Simulation summary

r2SCAN+U predicts that the lithium manganese iron oxide Li4MnFeO6 in C2 has a volume per atom of 8.4 Å3/atom.

r2SCAN predicts that intermetallic CuAuAl4 in P4/mmm has a volume per atom of 16.9 Å3/atom.

r2SCAN predicts that intermetallic SrAg9Al2 in I41/amd has a volume per atom of 19.1 Å3/atom.

r2SCAN+rVV10 predicts that LiH2PO2 in C2/m has a volume per atom of 12.2 Å3/atom. Measurements on it find a volume of 12.86 Å³/atom (293 K, diffraction).

r2SCAN predicts that Ca5(O2)(PO4)3 in P63/m has a volume per atom of 12.1 Å3/atom.

r2SCAN predicts that the calcium iron zinc phosphide CaFeZnP in P4/nmm has a volume per atom of 18.8 Å3/atom.

r2SCAN gives MgCoGa in Pmmm a volume per atom of 16.4 Å3/atom.

r2SCAN predicts that the lithium indium gallium fluoride LiIn2GaF6 in Fm-3m has a volume per atom of 13.7 Å3/atom.

r2SCAN+U gives the cesium neptunium chloride Cs3NpCl6 in C2/m a volume per atom of 40.5 Å3/atom.

r2SCAN predicts that AcSbO2Se in Cmcm has a volume per atom of 19.8 Å3/atom.

r2SCAN+rVV10 predicts that CsCeGeTe3 in Cmcm has a volume per atom of 39.6 Å3/atom.

r2SCAN predicts that the silver plutonium fluoride Ag3PuF8 in C2/m has a volume per atom of 14.5 Å3/atom.

r2SCAN gives intermetallic Mg5In8Sn in I-4 a volume per atom of 25.4 Å3/atom.

r2SCAN gives BaPdRuO6 in P312 a volume per atom of 14.9 Å3/atom.

r2SCAN gives intermetallic SrRhGa2 in Pnma a volume per atom of 20.1 Å3/atom.

r2SCAN gives Ac3Cu2CmO8 in P4mm a volume per atom of 15.1 Å3/atom.

r2SCAN+rVV10 predicts that the lithium lead chloride Li3Pb2Cl7 in Cmc21 has a volume per atom of 24.1 Å3/atom.

r2SCAN predicts that intermetallic Li2CdPb in F-43m has a volume per atom of 20.7 Å3/atom. Experimentally, it has a volume of 19.97 Å³/atom (diffraction).

r2SCAN+rVV10 gives Sb4(P2Se6)3 in P21/c a volume per atom of 26.8 Å3/atom.

r2SCAN predicts that intermetallic Sr2IrPtSn4 in Amm2 has a volume per atom of 24.8 Å3/atom.

r2SCAN predicts that RbAlTi3O8 in Cm has a volume per atom of 11.4 Å3/atom.

r2SCAN predicts that Ho3Si3O10F in P21/c has a volume per atom of 12.2 Å3/atom. In the lab, Ho3Si3O10F (P21/c) shows a volume of 12.30 Å³/atom (diffraction).

r2SCAN+rVV10 predicts that europium(II) bromide in P-3m1 has a volume per atom of 35.3 Å3/atom.

r2SCAN gives the yttrium scandium phosphide Y2ScP2 in P4/mbm a volume per atom of 21.2 Å3/atom.